DFT results

- Cu2Ta2Nb2O11 (C2/c): r2SCAN+U net moment 0.00 μB per atom
- (Se2S2)(SO3F)2 (P-1): HSE06+D3 net moment 0.00 μB per atom
- Ga2GeO5 (Imm2): r2SCAN net moment 0.00 μB per atom
- Sn5As2Te2 (P-3m1): r2SCAN+rVV10 net moment 0.00 μB per atom
- TmGaAl (P-6m2): PBEsol (remark: 4f moments left out) net moment 0.00 μB per atom
- Be3Al9C3N7 (R3m): r2SCAN+rVV10 net moment 0.00 μB per atom
- CsPt4HgAs (Cmmm): r2SCAN (remark: the magnetic order is undecided) net moment 0.03 μB per atom
- Cd5Zn22O27 (Imm2): PBE0 net moment 0.00 μB per atom
- InAlP2 (Pmn2_1): r2SCAN+rVV10 net moment 0.00 μB per atom
- In2GaO4 (Fd-3m): r2SCAN net moment 0.00 μB per atom
- NbMoZn4Ga2 (P4/mmm): r2SCAN (remark: the magnetic order is undecided) net moment 0.07 μB per atom
- Na2Pt2Ge (C2/c): vdW-DF3-opt2 net moment 0.00 μB per atom
- Mg3Hf5N8 (R-3m): r2SCAN net moment 0.00 μB per atom
- CoCr(BO3)2 (P2/c): r2SCAN+U net moment 0.00 μB per atom
- SnSb2 (P4/mmm): r2SCAN+rVV10 net moment 0.00 μB per atom
- Sn17Te7S24Cl20 (P1): r2SCAN+rVV10 net moment 0.00 μB per atom
- TlBi (P6_3/mmc): LDA net moment 0.00 μB per atom
- Co3IrGe3Sb6Te3 (R-3): r2SCAN net moment 0.00 μB per atom
- Mg3SnGe2S6 (P-3m1): HSE06+D3 net moment 0.00 μB per atom
- BiRe2O6 (C2/c): r2SCAN net moment 0.00 μB per atom
- LiTiAl6 (Fm-3m): r2SCAN net moment 0.00 μB per atom
- RbCo2Sb2 (I4/mmm): r2SCAN net moment 0.00 μB per atom
- PtZr2Se6 (P-31m): r2SCAN+rVV10 net moment 0.00 μB per atom
- Be2B4C5 (I-4m2): r2SCAN net moment 0.00 μB per atom
- Heusler Co2MnSi (Fm-3m): r2SCAN net moment 1.25 μB per atom [experiment: saturation moment per atom = 1.268 μB (L2_1 full Heusler, 4 K, neutron diffraction)]
- NbOF3 (Cc): r2SCAN net moment 0.00 μB per atom
- Sc3C4 (P4/mcc): r2SCAN (remark: the magnetic order is undecided) net moment 0.02 μB per atom
- NaBaNb2O6 (Fm-3m): r2SCAN net moment 0.00 μB per atom
- In2SbSe2 (C2/m): r2SCAN+rVV10 net moment 0.00 μB per atom
- LaOBr (lanthanum oxybromide) (P4/nmm): r2SCAN net moment 0.00 μB per atom
- YTh4N5 (R-3m): r2SCAN net moment 0.00 μB per atom
- LiNd2O3 (Pmmn): r2SCAN (remark: 4f moments left out) net moment 0.00 μB per atom